Q: What does r²SCAN+D4 give for Ba2Si3O8(100) surface [P21/c, no. 14] (12.4 Å film)?
A: The calculated E_gap is 4.6 eV.

Task: estimate the PBEsol+DMFT result for TiTaWAl [P4mm, no. 99].
Answer: calculated E_gap 0.0 eV

Q: What does HSE06 give for the (100) surface of ScRu2Ga2 [P4/mbm] (14.1 Å film)?
A: The calculated E_gap is 0.0 eV.

Task: estimate the HSE12s result for Hf4AuZnC2(11-20) surface [P-6m2, no. 187] (8.1 Å film).
Answer: calculated E_gap 0.0 eV

Task: estimate the r²SCAN+SOC result for Mg2Y2Ag3Au [I4mm].
Answer: calculated E_gap 0.0 eV

Q: What does HSEsol give for Be2SnPbSb4 [I-4, no. 82]?
A: The calculated E_gap is 0.0 eV.

Q: What does HSE12s give for CaMgAu5 [I-4m2, no. 119]?
A: The calculated E_gap is 0.0 eV.

Task: estimate the LDA result for Ni5As [C2/m, no. 12].
Answer: calculated E_gap 0.0 eV

Task: estimate the HSE06 result for the (110) surface of Ba3Mg4La [P4/mmm] (14.6 Å film).
Answer: calculated E_gap 0.0 eV

Q: What does HSE06+D3(BJ) give for Nb2Te3Se3 [Pm]?
A: The calculated E_gap is 0.0 eV.

Task: estimate the r²SCAN result for Mg2Cd3S4Te(11-20) surface [R3m, no. 160] (8.3 Å film).
Answer: calculated E_gap 2.1 eV

Q: What does HSE12 give for the (100) surface of Pb2SeTe [Pmmn] (13.3 Å film)?
A: The calculated E_gap is 1.3 eV.
Measurements on bulk PbSe0.5Te0.5 (alloy, Fm-3m) find a band gap of 0.3 eV (300 K, optical gap).

Q: What does HSEsol give for Sc5CO5(100) surface [C2/m, no. 12] (14.2 Å film)?
A: The calculated E_gap is 0.0 eV.

Task: estimate the PBEsol result for UCu2As2 [P-3m1, no. 164].
Answer: calculated E_gap 0.0 eV

Q: What does r²SCAN give for a slab cut parallel to the (10-10) plane of Ti6NiAs2 (about 12 Å thick (on the ordered crystal's own axes), with Zr for the outermost Ti)?
A: The calculated E_gap is 0.0 eV.

Task: estimate the revTPSS result for LaPd4Hg [F-43m, no. 216].
Answer: calculated E_gap 0.0 eV

Task: estimate the PBEsol result for Ga3Al2P5(010) surface [Imm2, no. 44] (9.6 Å film).
Answer: calculated E_gap 0.9 eV

Task: estimate the HSE06 result for Hf4ZrC2N3(100) surface [C2/m, no. 12] (14.0 Å film).
Answer: calculated E_gap 0.0 eV

Q: What does MS-B86bl give for WMoCrC3 [Amm2, no. 38]?
A: The calculated E_gap is 0.0 eV.

Q: What does HSE06 give for K2OsO2Cl4(101) surface [I4/mmm, no. 139] (5.4 Å film) (remark: doubtful: the cells may differ in a second way, such as a distortion that only some of them made, so their differences needn't come from the stated change)?
A: The calculated E_gap is 3.4 eV.

Task: estimate the r²SCAN result for Au3SnBi2 [Fmmm, no. 69].
Answer: calculated E_gap 0.0 eV

Q: What does HSE06 give for IrRhIn2 [Fm-3m, no. 225]?
A: The calculated E_gap is 0.0 eV.

Q: What does PBEsol give for monoclinic AlNbO4 [C2/m, no. 12]?
A: The calculated E_gap is 3.6 eV.

Q: What does HSE06 give for GaAl4P4As(010) surface [Cm, no. 8] (3.9 Å film)?
A: The calculated E_gap is 2.9 eV.

Q: What does rev-vdW-DF2 give for ZrS2 [Fd-3m, no. 227]?
A: The calculated E_gap is 0.5 eV.
Experimentally, ZrS2 (1T, P-3m1) has a band gap of 1.7 eV.

Task: estimate the HSE06 result for BaAg2Sn2(100) surface [I4/mmm, no. 139] (9.6 Å film).
Answer: calculated E_gap 0.0 eV

Task: estimate the PBEsol+DMFT result for ZrTi2V2N5(110) surface [I4/mmm, no. 139] (4.2 Å film).
Answer: calculated E_gap 0.0 eV

Task: estimate the HSE06@PBE result for the (010) surface of KCNS [Pbcm] (9.9 Å film).
Answer: calculated E_gap 5.3 eV

Q: What does r²SCAN give for MgCd3Zn2S6 [P31m]?
A: The calculated E_gap is 2.2 eV.

Task: estimate the LDA result for TiV6Mn2(100) surface [C2/m, no. 12] (17.6 Å film).
Answer: calculated E_gap 0.0 eV

Task: estimate the PBEsol+DMFT result for AlB2-type TiB2 [P6/mmm, no. 191].
Answer: calculated E_gap 0.0 eV
In the lab, it shows a band gap of 0 eV (a metal, no gap).

Task: estimate the r²SCAN result for CsK2I3 [I4/mmm, no. 139].
Answer: calculated E_gap 4.4 eV